Computed values

[PBEsol] MgTe3Zn2 in I-4m2: unit-cell parameter a = 4.363 angstrom, c-axis lattice parameter = 18.73 angstrom, theoretical density = 5.009 g/cc, mean distance to the closest neighbouring atom = 2.663 angstrom
[rev-vdW-DF2] Mo3S8V in P-6m2, -0.75% biaxial strain in the (0001) plane: unit-cell parameter a = 3.142 angstrom, c-axis lattice parameter = 24.48 angstrom, theoretical density = 4.723 g/cc, mean distance to the closest neighbouring atom = 2.389 angstrom, shortest S–neighbor distance in the first coordination shell = 2.346 angstrom, distance from S to its farthest first-shell neighbor = 2.404 angstrom
[r²SCAN+D3(BJ)] SSe3TaW in P-3m1: unit-cell parameter a = 3.338 angstrom, c-axis lattice parameter = 25.67 angstrom, theoretical density = 8.495 g/cc, mean distance to the closest neighbouring atom = 2.520 angstrom, shortest W–neighbor distance in the first coordination shell = 2.437 angstrom, distance from W to its farthest first-shell neighbor = 2.544 angstrom
[r2SCAN] Hg3Te7Zn4 in R3m, R3m order with 43% unlike pairs: unit-cell parameter a = 4.458 angstrom, c-axis lattice parameter = 76.75 angstrom, theoretical density = 6.623 g/cc, mean distance to the closest neighbouring atom = 2.689 angstrom
[HSE06+D3] ordered BCl0.5Br2.5 in Pm, at 4 GPa: unit-cell parameter a = 5.977 angstrom, unit-cell parameter b = 6.181 angstrom, c-axis lattice parameter = 6.002 angstrom, theoretical density = 3.939 g/cc, mean distance to the closest neighbouring atom = 1.841 angstrom, shortest B–neighbor distance in the first coordination shell = 1.721 angstrom
[r2SCAN] Ba4PRh in C2/m, -0.8% biaxial strain in the (001) plane: unit-cell parameter a = 15.94 angstrom, unit-cell parameter b = 4.546 angstrom, c-axis lattice parameter = 7.999 angstrom, theoretical density = 3.957 g/cc, mean distance to the closest neighbouring atom = 3.080 angstrom, shortest P–neighbor distance in the first coordination shell = 3.142 angstrom
[r2SCAN] FeNi9Cu2 in P4/mmm: unit-cell parameter a = 3.512 angstrom, c-axis lattice parameter = 10.47 angstrom, theoretical density = 9.140 g/cc, mean distance to the closest neighbouring atom = 2.471 angstrom
[r2SCAN] In4NPSb2 in R3m: unit-cell parameter a = 4.235 angstrom, c-axis lattice parameter = 42.44 angstrom, theoretical density = 5.650 g/cc, mean distance to the closest neighbouring atom = 2.509 angstrom, shortest N–neighbor distance in the first coordination shell = 2.161 angstrom, distance from N to its farthest first-shell neighbor = 2.161 angstrom
[r²SCAN+D3(BJ)] C10H10Cl2HgN6O2 in P-1, at 1.5 GPa: unit-cell parameter a = 3.666 angstrom, unit-cell parameter b = 6.182 angstrom, c-axis lattice parameter = 14.21 angstrom, theoretical density = 2.762 g/cc, mean distance to the closest neighbouring atom = 1.275 angstrom, shortest H–neighbor distance in the first coordination shell = 1.011 angstrom; vs experiment: C10H10Cl2HgN6O2 (P-1): a = 3.845, b = 6.417, c = 14.854 Å (single crystal, 298 K, single-crystal X-ray diffraction, on the paper's own axes)
[r2SCAN] alpha-manganese sulphate: unit-cell parameter a = 5.286 angstrom, unit-cell parameter b = 8.059 angstrom, c-axis lattice parameter = 6.796 angstrom, theoretical density = 3.464 g/cc, mean distance to the closest neighbouring atom = 1.580 angstrom, shortest O–neighbor distance in the first coordination shell = 1.462 angstrom; vs experiment: a = 5.267, b = 8.046, c = 6.848 Å (diffraction, on the paper's own axes), density 3.46 g/cm³ (α, X-ray density, from lattice constants)
[r²SCAN+rVV10] Sc2SeTe2 in R3m, +2.4% biaxial strain in the (0001) plane: unit-cell parameter a = 4.127 angstrom, c-axis lattice parameter = 58.77 angstrom, theoretical density = 4.875 g/cc, mean distance to the closest neighbouring atom = 2.832 angstrom, shortest Se–neighbor distance in the first coordination shell = 2.653 angstrom, distance from Se to its farthest first-shell neighbor = 2.915 angstrom
[PBEsol] Fe7Mn in I4/mmm: unit-cell parameter a = 3.941 angstrom, c-axis lattice parameter = 11.12 angstrom, theoretical density = 8.577 g/cc, mean distance to the closest neighbouring atom = 2.407 angstrom
[PBEsol] Cu2ErLaSi2 in P-3m1: unit-cell parameter a = 4.152 angstrom, c-axis lattice parameter = 7.693 angstrom, theoretical density = 7.077 g/cc, mean distance to the closest neighbouring atom = 2.616 angstrom
[r2SCAN] Al4Cu2Fe in R3m: unit-cell parameter a = 4.076 angstrom, c-axis lattice parameter = 39.71 angstrom, theoretical density = 5.073 g/cc, mean distance to the closest neighbouring atom = 2.440 angstrom, minimum nearest-neighbour distance for Cu = 2.394 angstrom
[r2SCAN] Nb3W2Mo3 in Immm, -1% biaxial strain in the (001) plane: unit-cell parameter a = 3.170 angstrom, unit-cell parameter b = 4.470 angstrom, c-axis lattice parameter = 18.40 angstrom, theoretical density = 11.90 g/cc, mean distance to the closest neighbouring atom = 2.725 angstrom, shortest Nb–neighbor distance in the first coordination shell = 2.740 angstrom
[r²SCAN+rVV10] ordered Sn1.5Ge1.5Cl8 in P1, +3% uniaxial strain along [100]: unit-cell parameter a = 6.519 angstrom, unit-cell parameter b = 6.953 angstrom, c-axis lattice parameter = 13.05 angstrom, theoretical density = 3.251 g/cc, mean distance to the closest neighbouring atom = 2.359 angstrom, shortest Ge–neighbor distance in the first coordination shell = 2.187 angstrom
[PBEsol] LiH2OCl in Pmma: unit-cell parameter a = 5.799 angstrom, unit-cell parameter b = 3.816 angstrom, c-axis lattice parameter = 4.911 angstrom, theoretical density = 1.846 g/cc, mean distance to the closest neighbouring atom = 1.418 angstrom; vs experiment: LiH2OCl (tetragonal, P42/nmc): density 1.78 g/cm³
[r2SCAN] Sc2Ga3 in Immm, +1.5% biaxial strain in the (100) plane: unit-cell parameter a = 3.854 angstrom, unit-cell parameter b = 5.792 angstrom, c-axis lattice parameter = 8.549 angstrom, theoretical density = 5.205 g/cc, mean distance to the closest neighbouring atom = 2.674 angstrom, shortest Ga–neighbor distance in the first coordination shell = 2.480 angstrom
[HSE06] digallium trisulfide in Cm: unit-cell parameter a = 16.17 angstrom, unit-cell parameter b = 3.680 angstrom, c-axis lattice parameter = 9.003 angstrom, theoretical density = 3.214 g/cc, mean distance to the closest neighbouring atom = 2.237 angstrom, cell angle beta (conventional cell) = 114.7 deg; vs experiment: Ga2S3 (hexagonal): density 3.7 g/cm³
[r2SCAN] Zr6AlCrO2 in Amm2, at 4 GPa: unit-cell parameter a = 8.762 angstrom, unit-cell parameter b = 3.323 angstrom, c-axis lattice parameter = 11.29 angstrom, theoretical density = 6.651 g/cc, mean distance to the closest neighbouring atom = 2.375 angstrom, shortest Zr–neighbor distance in the first coordination shell = 2.260 angstrom
[r2SCAN] titanium(IV) carbide in P6_3/mmc, at 4 GPa: unit-cell parameter a = 3.025 angstrom, c-axis lattice parameter = 5.343 angstrom, theoretical density = 4.696 g/cc, mean distance to the closest neighbouring atom = 2.199 angstrom, shortest C–neighbor distance in the first coordination shell = 2.199 angstrom, distance from C to its farthest first-shell neighbor = 2.199 angstrom; vs experiment: TiC (Fm-3m) at ambient pressure: density 4.91 g/cm³ (293 K); TiC (hexagonal martensite, P63/mmc) at ambient pressure: a = 3.06 Å (deformation-induced martensite)
[r2SCAN] Pb7STe6 in C2/m, -0.5% biaxial strain in the (001) plane: unit-cell parameter a = 15.07 angstrom, unit-cell parameter b = 4.546 angstrom, c-axis lattice parameter = 13.72 angstrom, theoretical density = 7.979 g/cc, mean distance to the closest neighbouring atom = 3.165 angstrom, shortest S–neighbor distance in the first coordination shell = 3.062 angstrom
[HSE06] Cu2ZnGeSe4 in I-4: unit-cell parameter a = 5.639 angstrom, c-axis lattice parameter = 11.12 angstrom, theoretical density = 5.455 g/cc, mean distance to the closest neighbouring atom = 2.410 angstrom; vs experiment: a = 5.61 Å (X-ray diffraction); Cu2ZnGeSe4 (tetragonal): density 5.54 g/cm³
[r2SCAN] Ca2S2Se2Zr in I4/mmm, at 2 GPa: unit-cell parameter a = 4.860 angstrom, c-axis lattice parameter = 14.93 angstrom, theoretical density = 3.704 g/cc, mean distance to the closest neighbouring atom = 2.597 angstrom, shortest Ca–neighbor distance in the first coordination shell = 2.801 angstrom, distance from Ca to its farthest first-shell neighbor = 3.493 angstrom
[PBE+U] CrF6Na2 in P-3: unit-cell parameter a = 9.623 angstrom, c-axis lattice parameter = 4.668 angstrom
[HSE06] lanthanum zirconium oxide pyrochlore: unit-cell parameter a = 10.78 angstrom, theoretical density = 6.064 g/cc, mean distance to the closest neighbouring atom = 2.163 angstrom, shortest O–neighbor distance in the first coordination shell = 2.098 angstrom, distance from O to its farthest first-shell neighbor = 2.335 angstrom; vs experiment: a = 10.819 Å (powder XRD), density 6 g/cm³ (pyrochlore, theoretical density from XRD lattice parameter, X-ray diffraction)
[PBEsol] Fe3Ir2Ni6Pd in Pmm2: unit-cell parameter a = 3.587 angstrom, unit-cell parameter b = 3.615 angstrom, c-axis lattice parameter = 10.82 angstrom, theoretical density = 11.96 g/cc, mean distance to the closest neighbouring atom = 2.512 angstrom
[r2SCAN] BaPd2S4 in P2_1/m, +0.8% biaxial strain in the (001) plane: unit-cell parameter a = 6.805 angstrom, unit-cell parameter b = 6.871 angstrom, c-axis lattice parameter = 7.191 angstrom, theoretical density = 5.028 g/cc, mean distance to the closest neighbouring atom = 2.383 angstrom, shortest Pd–neighbor distance in the first coordination shell = 2.334 angstrom
[PBEsol] CoHf4Ru3 in Pmmm, +0.5% biaxial strain in the (001) plane: unit-cell parameter a = 3.202 angstrom, unit-cell parameter b = 4.524 angstrom, c-axis lattice parameter = 8.945 angstrom, theoretical density = 13.79 g/cc, mean distance to the closest neighbouring atom = 2.736 angstrom, shortest Co–neighbor distance in the first coordination shell = 2.715 angstrom
[r2SCAN] Na2O6RuSc in I4/mmm: unit-cell parameter a = 5.545 angstrom, c-axis lattice parameter = 7.844 angstrom, theoretical density = 3.965 g/cc, mean distance to the closest neighbouring atom = 2.065 angstrom
[r2SCAN] TiNi6Ge in P4/mmm: unit-cell parameter a = 3.560 angstrom, c-axis lattice parameter = 7.069 angstrom, theoretical density = 8.760 g/cc, mean distance to the closest neighbouring atom = 2.501 angstrom
[r2SCAN] Co2Ga2Ge in P-3m1, +1% biaxial strain in the (0001) plane: unit-cell parameter a = 3.991 angstrom, c-axis lattice parameter = 4.880 angstrom, theoretical density = 8.137 g/cc, mean distance to the closest neighbouring atom = 2.410 angstrom, shortest Ge–neighbor distance in the first coordination shell = 2.398 angstrom, distance from Ge to its farthest first-shell neighbor = 2.398 angstrom